AlAsO4 (C2221)
functional: HSE06
cell volume per atom: 16.2 Å^3/atom
measured: AlAsO4 (P3121): volume 13.63 Å³/atom (293 K, diffraction)

Sr2Ti2Sb2OF2 (I4/mmm)
functional: PBEsol
ΔEf: -2.30 eV per atom

tetragonal CoNi₁₂Ag₃ (#123)
functional: PBEsol
bulk modulus K: 200 GPa

wurtzite indium phosphide (#186), ε_biax = -1.6% in the (10-10) plane
functional: HSE06
cell volume per atom: 25.1 Å^3/atom
measured: unstrained InP (F-43m): volume 25.03 Å³/atom (diffraction)

tetragonal HfAu₅Zn₄ (#123), ε_biax = +2% in the (001) plane
functional: TM
calculated band gap: 0.00 eV

monoclinic ordered RuAs₁.₅P₀.₅ (#6)
functional: PBEsol
electron effective mass: 0.70 m0

orthorhombic Ta₃W₂Mo (#65), +1% equibiaxial strain in (100), other strain components zero
functional: r²SCAN
density of states within about 0.4 eV of the Fermi energy: 0.781 states/eV per atom
mean in-plane stress σ∥ (positive = tensile): 5.099 GPa

trigonal Cu₂FeAlO₄ (#164)
functional: MACE-MPA-0 (machine-learned potential)
cell volume per atom: 11.0 Å^3/atom

rhombohedral ordered Hg₀.₂₅Cd₀.₇₅S₀.₂₅Te₀.₇₅ (#160)
functional: MACE-MPA-0 (machine-learned potential)
GH: 12.86 GPa
VRH Young's modulus: 34.45 GPa
stiffness matrix element C11: 57.33 GPa
stiffness matrix element C12: 26.67 GPa
stiffness matrix element C13: 22.49 GPa
stiffness matrix element C33: 63.53 GPa

rhombohedral CrV₂MoO₆ (#146), ε_biax = -2.4% in the (0001) plane
functional: AM05
net magnetic moment μ: 0.06 μ_B/atom

monoclinic RuNi₂Cu₃ (#6), ε_biax = +1% in the (010) plane
functional: HSE06
calculated band gap: 0.00 eV

CdHgZn2Te4 (Pm), Pm order with 46% unlike pairs
functional: CAM-B3LYP
calculated band gap: 3.67 eV

orthorhombic MgFeO₂ (#47)
functional: r²SCAN
density of states within about 0.4 eV of the Fermi energy: 0.423 states/eV per atom
largest on-site spin moment: 3.514 μ_B

cubic cobalt diphosphide (CoP₂) (#205)
functional: PBEsol
density of states within about 0.4 eV of the Fermi energy: 0.750 states/eV per atom

trigonal ordered Hf₀.₈Zr₀.₂Se₁.₆Te₀.₄ (#156)
functional: LDA
density of states within about 0.4 eV of the Fermi energy: 0.215 states/eV per atom

tetragonal Rh₄Co₂In₂BC (#139)
functional: SCAN
net magnetic moment μ: 0.26 μ_B/atom